RPBE predicts that intermetallic Ag2CuIn in P3m1, #156 has a calculated band gap of 0.0 eV.

GFN1-xTB (tight binding) predicts that Al2Ga6NP7 in Pm, #6 (+1.6% biaxial strain in the (100) plane) has a volume of 21 Å³/atom.

DFT (PBE) gives a freestanding sheet of tungsten selenide WSe2 (on the lattice of WS2) an ionization potential of 4.9 eV.

PBE+U predicts that Fe2Ba3O5F2 in I4/mmm, #139 has a lattice constant a of 4.005 Å and a lattice constant c of 22.93 Å.

DFT (PBE) predicts that Ge3Si3N8 in Imm2, #44 (-4.5% uniaxial strain along [100]) has a uniaxial stress, positive in tension of -24.47 GPa.

MACE-MPA-0 (machine-learned potential) predicts that intermetallic Ta2NbCo9 in R3m, #160 has a lowest optical phonon at the zone centre (negative if imaginary) of 78.50 cm⁻¹.

DFT (PBE) predicts that the cadmium indium gallium selenide CdInGaSe4 in I-4, #82 has a hole mass (harmonic mean over directions) of 0.314 m_e.

DFT-LDA gives MoWSeSTe2 in P3m1, #156 (-0.8% uniaxial strain along [11-20]) (remark: doubtful) an electron effective mass of 0.54 m_e.

DFT (PBEsol) predicts that Si5CGe4 in Imm2, #44 (+1.5% biaxial strain in the (001) plane, other dimensions held) has a lowest optical phonon at the zone centre (negative if imaginary) of 72.14 cm⁻¹.

r2SCAN meta-GGA predicts that MoCoO3F2 in Cmcm, #63 has a magnetic moment of 0.4 μB/atom.

DFT (PBE) gives a freestanding sheet of indium gallium sulfide InGaS3 a mean in-plane Young's modulus of the sheet of 80.61 N/m.

DFT (PBE) gives MoSeTe in P-6m2, #187 an electron effective mass of 0.71 m_e.

r2SCAN meta-GGA gives ZnRb2SeSO6 in R-3m, #166 a density of 4.363 g/cm³, a mean distance to the nearest neighbour of 1.916 Å, a lattice constant a of 5.493 Å, a lattice constant c of 38.75 Å and a mean distance from the Zn site to its 6 nearest neighbours of 2.170 Å.

r2SCAN+D3(BJ) gives W3NbS5Se3 in P3m1 a density of states within about 0.4 eV of the Fermi level of 0.223 states/eV per atom.

DFT-LDA gives wurtzite LiF in P6_3mc, #186 a volume of 9 Å³/atom. Experimentally, LiF (Fm-3m) has a volume of 8.17 Å³/atom (diffraction).

DFT (PBE) gives the indium aluminum phosphide In5AlP6 in Pm, #6 (+1% biaxial strain in the (001) plane, other dimensions held) an energy relative to the unstrained cell of 2.363 meV/atom and a mean in-plane stress, positive in tension of 1.477 GPa.

GLLB-SC gives chalcopyrite CuBS2 an electron effective mass of 0.43 m_e.

DFT (PBE) predicts that In2PSb in R3m, #160 has a density of states at the Fermi level of 0.046 states/eV per atom.

DFT-LDA predicts that a freestanding sheet of GeS has a hole mass (harmonic mean over directions) of 0.181 m_e.

DFT (PBE) gives HfO2 in P42/nmc (+2% uniaxial strain along [001], other dimensions held) a calculated smallest direct gap of 4.763 eV. Measurements on unstrained HfO2 (phase not stated) find a smallest direct gap of 5.9 eV.

GFN1-xTB (tight binding) predicts that WS2 in P63/mmc (+1.5% biaxial strain in the (0001) plane) has a volume of 17 Å³/atom. Experiment gives unstrained WS2 (P63/mmc) a volume of 17.68 Å³/atom (diffraction).

HSE06 hybrid DFT gives a freestanding sheet of tin bromide SnBr2 a calculated band gap of 3.0 eV.

LDA (VWN) predicts that MoFe2B4 in Immm (-1.5% uniaxial strain along [001]) has a magnetic moment of 0.2 μB/atom.

DFT (PBE) predicts that the lithium magnesium antimonide Li2MgSb in P4/mmm, #123 has a formation energy of -0.4 eV/atom.